compound & space group & method & remark & result & experiment \\
\hline
aluminium phosphate & Cmcm & DFT (r2SCAN) & - & formation energy -2.81 eV per atom & AlPO4 (phase not stated): formation enthalpy -1733.8 kJ/mol (single crystal, 298 K) \\
barium peroxide & Pnma & DFT (r2SCAN) & - & formation energy -2.06 eV per atom & BaO2 (I4/mmm): formation enthalpy -629.7 kJ/mol, or -2.175 eV/atom (298 K) \\
yttrium(III) sulfide & R-3c & r2SCAN+rVV10 & - & density 3.62 g/cm³; energy above competing phases 31 meV/atom; cohesive energy 5.98 eV/atom & Y2S3 (P21/m): density 3.82 g/cm³, cohesive energy 5.91 eV per atom (heats of formation) \\
mercury chromium oxide Hg$_{2}$CrO$_{5}$ & P-1 & DFT (r2SCAN) & - & net magnetic moment 0.00 μB per atom & - \\
intermetallic Cu$_{6}$ZnAl(111) surface & Fm-3m & RPBE & on the Cu3Zn side of (111), nearest to Cu & barrier to splitting gaseous H2 in RPBE 0.82 eV; transition-state energy for splitting H2 in RPBE 0.82 eV & - \\
Al-doped 4H-SiC (N_Al = 10^17.8 cm⁻³, T$_{growth}$ = 1600 °C, anion share = 1) & - & HSE06 defect energies in mass action & - & log10 of the holes per cm³ 16.91; supersaturation -1.17 eV & - \\
CsBa2PdH5 & I4/mcm & DFT (r2SCAN) & - & formation energy -0.49 eV per atom & - \\
thorium ruthenium silicide ThRu$_{2}$Si$_{2}$ & I4/mmm & DFT (r2SCAN) & - & formation energy -0.99 eV per atom & - \\
BaSrMgGe2 & Amm2 & DFT (r2SCAN) & - & density 4.51 g/cm³; energy above competing phases 19 meV/atom; cohesive energy 3.32 eV/atom; states at Fermi level 0.12 per eV per atom & - \\
sodium silver chromium oxide NaAgCrO$_{5}$ & C2/c & r2SCAN+U & - & formation energy -1.28 eV per atom & - \\
TlHfTeSe & P3m1 & r2SCAN+rVV10 & - & volume 29.5 Å³ per atom & - \\
CoCuGa & P2/m & DFT (r2SCAN) & - & largest atomic moment 1.06 μB; magnetisation 0.00 T; size of the spin polarisation at Fermi level 0.0 % & - \\
GdNi & Cmcm & DFT (r2SCAN) & - & net magnetic moment 3.72 μB per atom & saturation moment per atom 3.7 μB (bulk magnetization) \\
HfO2: polar orthorhombic HfO2 with 5 H added, in charge state +1, structure d65b38 & - & our DFT code (PBEsol) & - & energy from the start -0.43 eV & - \\
Y2HgSe4 & P-3m1 & r2SCAN+rVV10 & - & formation energy -1.55 eV per atom & - \\
Pb$_{2}$TeO$_{5}$ & C2/c & r2SCAN+rVV10 & - & volume 14.6 Å³ per atom & volume 14.66 Å³/atom (diffraction) \\
barium zinc chloride BaZnCl$_{4}$ & Pbcn & r2SCAN+rVV10 & - & density 3.42 g/cm³; energy above competing phases -2 meV/atom; cohesive energy 3.76 eV/atom & - \\
intermetallic LaZn$_{2}$(011) surface & Imma & RPBE & - & adsorption energy of N by RPBE -1.05 eV & - \\
lutetium indium fluoride LuInF$_{6}$ & R-3 & r2SCAN+rVV10 & - & volume 14.9 Å³ per atom & - \\
GaSe, doped with 10^17.5 cm⁻³ Be, grown at 700 °C with anion share 1 & - & VASP (PBEsol with hybrid band edges) & in holes, at the solubility limit & log10 of the doping limit per cm³ 13.63 & - \\
LiCoO2 & Fd-3m & DFT (r2SCAN) & - & shear modulus 110 GPa; Young's modulus 273 GPa & LiCoO2 (R-3m): shear modulus 80 GPa (pulse-echo ultrasound), Young's modulus 191 GPa (nanoindentation) \\
lanthanum aluminum germanide La$_{2}$Al$_{3}$Ge$_{4}$ & Cmce & DFT (r2SCAN) & - & formation energy -0.54 eV per atom & - \\
lutetium indium selenide Lu$_{4}$In$_{2}$Se$_{7}$ & Cmmm & r2SCAN+rVV10 & - & density 6.79 g/cm³; cohesive energy 4.95 eV/atom & - \\
Si: the Si(001) surface with 1 Si and 4 H added, structure 3cf9a2 & - & our DFT code (PBEsol) & - & energy from the start -1.80 eV & - \\